With PET-OMAD-S (machine-learned potential), we obtain for HfTi4ZrN6 (hafnium titanium zirconium nitride) in P4/mmm, No. 123 an atomic volume of 10.2 Å3/atom.
With DFT (PBEsol), we obtain for C2MgN4Zn in R-3m, No. 166 (1 + 1 superlattice) a bulk modulus B of 113 GPa.
With vdW-DF-C09, we obtain for rock-salt InP (+0.5% biaxial strain in the (110) plane) a lowest optical phonon frequency at Γ (imaginary shown as negative) of 161.5 1/cm.
With OFR2, we obtain for intermetallic Co5Al3 in Im-3m, No. 229 a net magnetization of 0.63 μ_B/atom.
Calculations on MgS3SeZn3 in R3m, No. 160 with DFT (PBEsol) yield a formation energy per atom of -0.92 eV per atom.
With DFT-LDA, we obtain for chalcopyrite P2SnZn in I-42d, No. 122 (+0.8% uniaxial strain along [001]) an energy relative to the unstrained structure of 0.355 meV atom⁻¹ and an applied uniaxial stress (σ > 0 for tension) of 0.666 GPa.
With DFT (r2SCAN), we obtain for AgCuMgSiTe4 in I-4, No. 82 a lowest optical phonon frequency at Γ (imaginary shown as negative) of 40.79 1/cm.
Calculations on BiBrCa4ClP in P2/m, No. 10 with MS-B86bl yield an atomic volume of 31.2 Å3/atom.
Calculations on intermetallic SrRh2Sn2 in I4/mmm, No. 139 with r²SCAN+SOC yield an atomic volume of 22.7 Å3/atom.
With PET-OMat-S (machine-learned potential), we obtain for RhPt3B4 (rhodium platinum boride) in C222, No. 21 (remark: doubtful: the cell is unstable against strain in DFT) a Voigt–Reuss–Hill shear modulus of 43.03 GPa, a modulus of elasticity (Hill average) of 119.6 GPa, a νH of 0.390, an aggregate compressional wave velocity VP of 4.638 km s⁻¹, a transverse wave speed cT in a polycrystalline solid of 1.973 km s⁻¹ and a Debye temperature from elastic constants of 277.3 K.
With DFT (r2SCAN), we obtain for SrFeOsO6 (strontium iron osmium oxide) in P312, No. 149 (remark: doubtful) a Fe–neighbour distance averaged over the 6 closest atoms of 1.860 Å.
Calculations on MgCdZn4S6 (magnesium cadmium zinc sulfide) in Pmm2, No. 25 with DFT (PBEsol) yield a bulk modulus B of 72 GPa.
With HSE12s, we obtain for SrAgZnSi2 (strontium silver zinc silicide) in I-4m2, No. 119 a lowest optical phonon frequency at Γ (imaginary shown as negative) of 87.38 1/cm.
Calculations on RbTlS2 (rubidium thallium sulfide) in P-6m2, No. 187 with DFT (r2SCAN) (remark: doubtful) yield a direction-averaged hole mass mh (harmonic mean) of 1.660 m_0.
With DFT (PBEsol), we obtain for NaZnSeH in R-3m (-0.75% biaxial strain in the (11-20) plane) an atomic volume of 17.8 Å3/atom.
In experiments on MgS (rock salt, Fm-3m), the static permittivity is 11. Calculations on MgS (magnesium sulfide) in P4_2/mnm, No. 136 with DFT-LDA yield a low-frequency dielectric constant of 6.4.
Calculations on MgTl2SnS4 (magnesium thallium tin sulfide) in I-42m, No. 121 with r²SCAN+rVV10 yield a direction-averaged hole mass mh (harmonic mean) of 0.571 m_0.
With MACE-MPA-0 (machine-learned potential), we obtain for intermetallic Ti2PtAu in Cmmm, No. 65 an atomic volume of 16.2 Å3/atom.
With DFT (PBEsol), we obtain for ordered Sr0.5Ba0.5 in Pm-3m, No. 221 an EPC constant λ of 0.187 and an average distance an electron travels between collisions at 300 K of 14.06 nm.
With hybrid DFT (HSE06), we obtain for CuCd2AlS4 in I-4 (on the lattice of CuHg2AlS4) (remark: without LO-TO splitting) a maximum zone-center phonon frequency (no LO-TO splitting) of 432 1/cm.
With WC, we obtain for ordered Ta0.5Nb0.5W in P2/m, No. 10 a calculated band gap of 0.00 eV.
With DFT (PBEsol), we obtain for Al2As3Ga2Sb in C2, No. 5 (-3% biaxial strain in the (001) plane) an atomic volume of 23.3 Å3/atom.
Calculations on VAu in P4/mmm with optB86b-vdW yield an electronic DOS in a window of about ±0.2 eV centered on the Fermi energy of 1.294 states/eV per atom, a mean carrier speed at the Fermi energy of 3.431 10⁵ m/s, an unscreened plasma energy averaged over polarisation directions of 5.772 eV, an unscreened plasma energy in the basal plane of 6.155 eV, a c-axis unscreened plasma energy of 4.917 eV and a mean ρ0 × λ over crystal directions of 6.167 10⁻¹⁶ Ω m².
Calculations on intermetallic Rh2Co4AlGa5 in I4/mmm, No. 139 with DFT (PBEsol) yield an atomic volume of 12.1 Å3/atom.
Calculations on O8SbScV2 in P2, No. 3 with DFT (PBEsol) (remark: doubtful) yield a direction-averaged hole mass mh (harmonic mean) of 1.644 m_0.
Experimentally, HfSi2 (Cmcm) has a volume of 16.23 Å³/atom (diffraction). With HSEsol, we obtain for C49 HfSi2 an atomic volume of 15.9 Å3/atom.
With DFT (r2SCAN), we obtain for Ga2SSe2TeZn in P1, No. 1 an average ε∞ of 7.015 and an isotropically averaged refractive index n(λ → ∞) of 2.648.
With DFT (PBEsol), we obtain for Lu2GaAl2N5 (lutetium gallium aluminum nitride) in I-4m2, No. 119 a bulk modulus B of 160 GPa.
With DFT (PBEsol), we obtain for intermetallic Zr5Cd in Cmmm, No. 65 a Voigt–Reuss–Hill shear modulus of 33.05 GPa, a modulus of elasticity (Hill average) of 89.22 GPa, a νH of 0.350, an aggregate compressional wave velocity VP of 4.437 km s⁻¹, a transverse wave speed cT in a polycrystalline solid of 2.133 km s⁻¹ and a Debye temperature from elastic constants of 256.1 K.
Calculations on Sr2LuSbO6 in C2/m with WC yield a calculated band gap of 3.54 eV.
Experimentally, CKN (Pmmn) has a = 4.187 Å (45 K, time-of-flight neutron powder diffraction, on the paper's own axes). Experimentally, CKN (cubic, Fm-3m) has a density of 1.52 g/cm³. Calculations on orthorhombic CKN in Pmmn, No. 59 with DFT (r2SCAN) yield a length of lattice vector a of 4.199 Å, a b-axis length of 6.082 Å, a cell length c of 5.303 Å, a D_calc of 1.597 g/cm³, a mean nearest-neighbor separation of 1.729 Å and a K–neighbour distance averaged over the 8 closest atoms of 3.024 Å.
Calculations on Sn3Si11 (tin silicide) in I-4m2, No. 119 with hybrid DFT (HSE06) yield a calculated direct band gap of 0.474 eV.